Simulation summary

| crystal | space group | case | theory | remark | result | measured |
|---|---|---|---|---|---|---|
| 4H-elemental silver | - | - | LDA | doubtful: it includes the strain energy of another functional's geometry | total energy with respect to the body-centered cubic phase -30.88 meV/atom | - |
| LaLuO₂S | P3m1 | (0001) biaxial strain, ε = +0.75% | GGA-PBE | doubtful | c-axis lattice parameter 7.981 Å; minimum first-shell coordination distance d_min of O 1.965 Å | - |
| In₂GaAlSb₄ | Pmm2 | - | GGA-PBE | - | density 5.079 g/cm^3; ⟨dNN⟩ 2.753 Å | - |
| Zn₂SnSe₂Te | I4/mmm | - | PET-OMat-S (machine-learned potential) | - | lowest q = 0 optical phonon frequency ν_opt (minus sign if imaginary) -115.6 cm-1 | - |
| ordered Ga₀.₅Al₀.₅N | P3m1 | (112̄0) biaxial strain, ε = +2% | GGA-PBEsol | without LO-TO splitting | maximum zone-center phonon frequency (no LO-TO splitting) 669 cm-1 | - |
| AgAlSSe | R3m | (0001) biaxial strain, ε = -1.5% | r2SCAN+D3(BJ) | - | lowest q = 0 optical phonon frequency ν_opt (minus sign if imaginary) 39.60 cm-1 | - |
| GaVCGe | R3m | - | revPBE | doubtful: it includes the strain energy of another functional's geometry | ΔHf 0.56 eV/atom | - |
| Li₂MnN₂ | P3̄m1 | uniaxial strain ε = +0.75% along [11̄00] | PET-OMat-S (machine-learned potential) | - | E_strain 0.457 meV/atom; σ_uniaxial (tensile > 0) 2.325 GPa | - |
| HfW₂N₃ | P3̄m1 | - | r²SCAN | - | density 15.29 g/cm^3; ⟨dNN⟩ 2.192 Å; cell length a 3.225 Å; c-axis lattice parameter 14.18 Å; average nearest-neighbor distance at the 6-coordinate W site 2.195 Å | - |
| Cs₂MoCdF₆ | Fm3̄m | - | MACE-MPA-0 (machine-learned potential) | - | lowest q = 0 optical phonon frequency ν_opt (minus sign if imaginary) -46.17 cm-1 | - |
| InBiSe | P3m1 | - | PBE+D3 | - | N(E) within ~0.4 eV of EF 0.540 states/eV per atom | - |
| Sr₂NbSnO₆ | P4/m | - | MACE-MPA-0 (machine-learned potential) | - | V/N 13.8 Å³/atom | - |
| ordered LiCl₀.₇₅Br₀.₂₅ | P4/mmm | - | SevenNet-0 (machine-learned potential) | - | lowest q = 0 optical phonon frequency ν_opt (minus sign if imaginary) -168.0 cm-1 | - |
| CdI2-type hafnium disulphide | - | - | LDA | - | lowest q = 0 optical phonon frequency ν_opt (minus sign if imaginary) 154.0 cm-1 | - |
| rubidium hydroxide | Cmcm | - | PET-OMat-S+D3(BJ) (machine-learned potential) | - | V/N 17.0 Å³/atom | - |
| ordered CdSe₀.₅Te₀.₅ | P4̄m2 | (001) biaxial strain, ε = -2.4% | HSE06@PBE | - | calculated smallest direct gap 1.157 eV | - |
| Fe3NiP4 | Pm | - | LDA | - | ΔHf -0.70 eV/atom | - |
| GaAl6N7 | R3m | +1.5% biaxial strain in the (0001) plane | PET-OMAD-S+D3(BJ) (machine-learned potential) | - | V/N 10.7 Å³/atom | - |
| BaMg₂Pb | P4/mmm | - | GGA-PBEsol | - | ΔHf -0.11 eV/atom | - |
| L12 Fe₃Pt | Pm3̄m | uniaxial strain ε = +1% along [001] | GGA-PBE | - | magnetic moment 2.01 μB/atom | unstrained Fe0.75Pt0.25 (alloy, Fm-3m): saturation moment per atom 2.2 μB (magnetization) |
| InAlAsSb | R3m | - | LDA | - | V/N 28.2 Å³/atom | - |
| α-lithium gallium oxide | - | uniaxial strain ε = +2.4% along [112̄0] | r²SCAN | - | E_strain 4.272 meV/atom; σ_uniaxial (tensile > 0) 6.841 GPa | - |
| La₂CoSnO₆ | P4/mmm | under 6 GPa pressure | GGA-PBEsol | - | V/N 11.9 Å³/atom | - |
| Y₃Ga₂Al₃N₈ | Pm | - | SCAN | - | hole effective mass (harmonic mean over directions) 1.494 m0 | - |